compound, space group, system, functional, remark, result, experiment
beta-BaZn₂As₂, -, "neutral Zn monovacancy, 25 atoms per supercell", PBEsol, -, mean outward shift of the defect site's first shell of neighbours -0.059 Å; largest shift of a host atom 0.138 Å, -
NaNbWO₆, R3, "W-site vanadium, site fraction 1/4", optB88-vdW, doubtful, net spin moment of the cell 0.327 μB; largest spin moment on one atom 0.026 μB, -
SnSiC2, R3m, -, HSE06@PBE, -, calculated widest gap near the Fermi level 1.749 eV; calculated gap between filled and empty levels 1.749 eV, -
PbWS₄(001) slab, I4₁/a, 3.9 Å thick, PBEsol, -, ionization potential 5.96 eV, -
Ge₄SSeTe₂, Pm, -, rev-vdW-DF2, -, formation energy -0.16 eV/atom, -
AgCuI2, P3m1, "(11-20) surface, 6.5 Å film", PBEsol, -, calculated band gap 1.93 eV, -
LaPd₂Sb₂, P4/nmm, -, r2SCAN, -, density of states within about 0.4 eV of the Fermi level 0.358 states/eV per atom, -
CdAlInTe₄, I4̄, "neutral Al-on-In antisite, 35 atoms per supercell", r2SCAN, -, mean outward shift of the defect site's first shell of neighbours -0.167 Å; largest shift of a host atom 0.168 Å, -
RuCo₂, -, "film, in (100) orientation,, t_film ≈ 9 Å, surface ∥ parent {10-12}_hex", PBEsol, -, work function 4.62 eV, -
gamma′-Cu₃Al(100) slab, -, 6.4 Å thick, PBE, -, density of states within about 0.2 eV of the Fermi level 0.442 states/eV per atom, -
TiN(001) slab, -, 4.2 Å thick, PBE, -, surface energy 1.31 J/m2, -
InP, -, -, PBE, -, volume 26.4 Å³/atom, volume 25.41 Å³/atom (diffraction)
PdNiGeSi(010) slab, P2₁/m, 3.4 Å thick, PBE, doubtful: it includes the strain energy of another functional's geometry, surface energy 1.44 J/m2, -
GaTeCl, Pnnm, "two-dimensional structure, 2L", PBE+D3, -, electron effective mass 0.31 m_e, -
Ta₂NbW₃C₅, P1, -, PET-MAD-S 1.6 (machine-learned potential), -, transverse speed of sound in a polycrystal 3.195 km/s; elastic Debye temperature 472.6 K, -
TiRuGe, P4/nmm, "Zn substituting for Ge, 1 in 8", PET-OMAD-S (machine-learned potential), -, substitution energy 1.48 eV, -
PdAuSn₈, C222, -, revPBE, -, density of states within about 0.2 eV of the Fermi level 0.379 states/eV per atom, -
Pb3S2Se, P-3m1, "(11-20) surface, 6.4 Å film", PBEsol, -, work function 4.25 eV, -
In₄TeSe₂S, P3m1, -, MACE-MPA-0+D3(BJ) (machine-learned potential), -, shear modulus (Hill average) 11.10 GPa; Young's modulus (Hill average) 29.16 GPa; elastic constant C11 58.15 GPa; elastic constant C12 21.74 GPa; elastic constant C13 10.65 GPa; elastic constant C33 39.26 GPa, -
PbGeSi₆C₆Sn₂, Pm, -, r2SCAN, -, density of states within about 0.4 eV of the Fermi level 0.140 states/eV per atom, -
LaIrSi₃(100) slab, I4mm, 4.3 Å thick, PBE, -, work function 4.12 eV, -
PbAs₂Se₂Te₂, R3̄m, "two-dimensional structure, 1L", PET-OMAD-S (machine-learned potential), doubtful: it includes the strain energy of another functional's geometry, formation energy -0.15 eV/atom, -
beta-GaSe, P63/mmc, -, HSE06@PBE, -, calculated band gap 1.72 eV, band gap 2.0 eV
VNbO₄, P2₁/c, "neutral O monovacancy (next to 2 Nb and 1 V), 36-atom supercell, elemental reference states", r2SCAN, doubtful: it includes the strain energy of another functional's geometry, formation energy 6.13 eV, -